## BaPdInSi2 [I4mm]
SevenNet-l3i5 (machine-learned potential) results
Hill-averaged shear modulus GH: 20.75 GPa
Hill-averaged Young's modulus: 55.95 GPa
elastic constant C11: 92.58 GPa
elastic constant C12: 41.38 GPa
elastic constant C13: 50.76 GPa
elastic constant C33: 81.30 GPa

## Pb7Se2Te5 [C2/m]
MACE-MPA-0 (machine-learned potential) results
atomic volume: 33.9 Å3/atom

## CuSiO3 [Pmma]
PBEsol+DMFT results
remark: not the ground state
maximum PM-phase persistent d-shell moment: 0.856 μ_B
max. instantaneous d moment: 0.936 μ_B

## Cu3AsSe4 [P-43m]
DFT-LDA results
ν_VRH: 0.370
speed of sound (longitudinal, polycrystalline): 4.287 km/s
transverse sound velocity vt of the polycrystalline aggregate: 1.946 km/s
elastic-constant Debye temperature TD: 237.7 K
lab value: Cu3AsSe4 (I-42m): longitudinal speed of sound = 3.5 km/s (298 K, ultrasound), transverse speed of sound = 2.1 km/s (298 K, ultrasound); Cu3AsSe4 (sphalerite, F-43m): Debye temperature = 169 K

## BaS2 [Immm]
HSE06 hybrid DFT results
unit cell dimension a: 5.388 Å
b-axis lattice constant: 5.615 Å
c-axis length: 6.045 Å
crystallographic density Dx: 3.658 g/cc
⟨dNN⟩: 2.460 Å
lab value: BaS2 (YbS2 type, C2/c): density = 3.84 g/cm³ (single crystal, X-ray density, X-ray diffraction)

## NbWSe4 [Cm]
BEEF-vdW results
mean density of states in a window of roughly ±0.2 eV centred on EF: 0.458 states/eV per atom

## In3As2 [R-3m]
PET-OMat-S (machine-learned potential) results
enthalpy of formation: -0.06 eV per atom

## Ca2SnO4 [Cmce]
HSE06 hybrid DFT results
atomic volume: 13.5 Å3/atom
lab value: Ca2SnO4 (Pbam): volume = 13.02 Å³/atom (diffraction)

## SrPtH2 [R-3m]
AM05 results
calculated smallest direct gap: 1.222 eV

## ZnBeSe2 [I-42d], strained +4.5% in shear between [110] and [001]
DD-r2SCANH results
calculated Eg: 3.92 eV

## HgZn3S2Se2 [P3m1]
PET-OMAD-S (machine-learned potential) results
enthalpy of formation: -0.58 eV per atom

## ScZr2ZnCu2Al3 [Amm2]
r2SCAN meta-GGA results
atomic volume: 16.9 Å3/atom

## Li2CaBr4 [C2/m]
DFT-LDA results
remark: doubtful: it includes the strain energy of another functional's geometry
enthalpy of formation: -2.01 eV per atom

## In6AlP5As2 [R3m]
r2SCAN meta-GGA results
enthalpy of formation: -0.41 eV per atom

## SrCa3Cl8 [Pm-3m]
DFT (PBEsol) results
mh* (harmonic average over directions): 0.932 m_e
Hill-averaged shear modulus GH: 13.95 GPa
Hill-averaged Young's modulus: 37.68 GPa
largest normal-mode wavenumber at the simulation cell's Brillouin-zone center: 228.5 cm⁻¹
ν_VRH: 0.351
speed of sound (longitudinal, polycrystalline): 4.735 km/s

## V3Cr [P4/mmm], at the lattice parameters of Ta3Cr
DFT (PBEsol) results
remark: without LO-TO splitting
maximum zone-center phonon frequency (no LO-TO splitting): 177 cm⁻¹

## ZnSnP2 [P-4m2], at 2 GPa
DFT-LDA results
atomic volume: 21.1 Å3/atom

## Rb2VF4 [I4/mmm], (001) biaxial strain, ε = +1%
HSE06 hybrid DFT results
magnetic moment per atom: 0.00 μB per atom

## La3In2Si [P-3m1]
r2SCAN meta-GGA results
ρλ along the c-axis: 25.82 10⁻¹⁶ Ω m²

## K4SnPbSe2Te2 [Pm]
HSE06 hybrid DFT results
remark: doubtful: it includes the strain energy of another functional's geometry
K2PbSeTe–K2SnSeTe mixing energy (P21/m endmembers as reference): -0.335 meV per atom

## Li2Ga2S3Se [C2], strained +2.25% in shear between [001] and [010]
r2SCAN meta-GGA results
⟨dNN⟩: 2.333 Å
shortest center-to-vertex distance in the Se coordination polyhedron: 2.394 Å
longest center-to-vertex distance in the Se coordination polyhedron: 2.544 Å

## LiNbOsSn [F-43m]
SevenNet-l3i5+D3(BJ) (machine-learned potential) results
Hill-averaged shear modulus GH: 47.66 GPa
Hill-averaged Young's modulus: 135.4 GPa
elastic constant C11: 307.6 GPa
elastic constant C12: 275.1 GPa
elastic constant C44: 94.15 GPa
ν_VRH: 0.421

## Mg2ZnS3 [Cc], at the lattice parameters of Mg2ZnSe3
DFT (PBEsol) results
remark: without LO-TO splitting
maximum zone-center phonon frequency (no LO-TO splitting): 275 cm⁻¹

## YZn2GaAl [Imm2]
DFT-LDA results
enthalpy of formation: -0.50 eV per atom